{"formula": "tetragonal zirconium(IV) oxide", "case": "-4.5% (100) biaxial strain, out-of-plane dimension fixed", "xc": "GGA-PBE", "remark": "without LO-TO splitting", "highest Γ-point phonon frequency [cm^-1]": 704, "measured": "unstrained ZrO2 (tetragonal, P42/nmc): highest zone-centre phonon = 648 cm⁻¹ (powder, Raman spectroscopy)"}
{"formula": "γ-copper monobromide", "case": "under biaxial strain of +1% in the (111) plane", "xc": "r²SCAN", "remark": "without LO-TO splitting", "highest Γ-point phonon frequency [cm^-1]": 131, "measured": "unstrained CuBr (F-43m): highest zone-centre phonon = 138 cm⁻¹ (single crystal, 80 K, Raman)"}
{"formula": "thiospinel CuNi2S4", "xc": "SevenNet-0 (machine-learned potential)", "remark": "without LO-TO splitting", "highest Γ-point phonon frequency [cm^-1]": 450}
{"formula": "TiSiC2", "sg": "P63mc", "xc": "MACE-MPA-0 (machine-learned potential)", "remark": "without LO-TO splitting", "highest Γ-point phonon frequency [cm^-1]": 679}
{"formula": "ordered Ga0.5Al0.5N", "sg": "R3m, no. 160", "case": "+6.75% shear deformation between [11-20] and [1-100]", "xc": "SevenNet-0 (machine-learned potential)", "remark": "without LO-TO splitting", "highest Γ-point phonon frequency [cm^-1]": 676}
{"formula": "CuPt-ordered Ga0.5Al0.5As", "sg": "R3m, no. 160", "case": "uniaxially strained by +1.5% along [0001]", "xc": "GGA-PBE", "remark": "without LO-TO splitting", "highest Γ-point phonon frequency [cm^-1]": 342}
{"formula": "Al2NP", "sg": "P3m1, no. 156", "case": "under biaxial strain of +1% in the (11-20) plane", "xc": "GGA-PBE", "remark": "without LO-TO splitting", "highest Γ-point phonon frequency [cm^-1]": 617}
{"formula": "Co3Cu", "sg": "Cmmm, no. 65", "xc": "EAM (force field)", "remark": "without LO-TO splitting", "highest Γ-point phonon frequency [cm^-1]": 310}
{"formula": "NiNbMo2", "sg": "Fm-3m", "xc": "MACE-MPA-0 (machine-learned potential)", "remark": "without LO-TO splitting", "highest Γ-point phonon frequency [cm^-1]": 184}
{"formula": "ordered ZnSe0.5S0.5", "sg": "P3m1, no. 156", "case": "under uniaxial strain of +2% in the [11-20] direction, other dimensions fixed", "xc": "r2SCAN+D3(BJ)-ATM", "remark": "without LO-TO splitting", "highest Γ-point phonon frequency [cm^-1]": 332}
{"formula": "Na2O6OsV", "sg": "R-3, no. 148", "xc": "CHGNet 0.3.0 (machine-learned potential)", "remark": "without LO-TO splitting", "highest Γ-point phonon frequency [cm^-1]": 699}
{"formula": "niobium(III) nitride (NbN)", "sg": "Fm-3m, no. 225", "xc": "GGA-PBEsol", "remark": "without LO-TO splitting", "highest Γ-point phonon frequency [cm^-1]": 406}
{"formula": "Ba2NbO6Zr", "sg": "P4/mmm, no. 123", "xc": "MACE-MPA-0 (machine-learned potential)", "remark": "without LO-TO splitting", "highest Γ-point phonon frequency [cm^-1]": 586}
{"formula": "Be2Na2O3", "sg": "P21/c, no. 14", "xc": "r²SCAN", "remark": "without LO-TO splitting", "highest Γ-point phonon frequency [cm^-1]": 840}
{"formula": "CdSeTeZn", "sg": "R3m, no. 160", "case": "under biaxial strain of +2.4% in the (10-10) plane", "xc": "Stillinger-Weber (force field)", "remark": "without LO-TO splitting", "highest Γ-point phonon frequency [cm^-1]": 297}
{"formula": "N2VZr", "sg": "P4/mmm, no. 123", "xc": "MACE-MPA-0 (machine-learned potential)", "remark": "without LO-TO splitting", "highest Γ-point phonon frequency [cm^-1]": 481}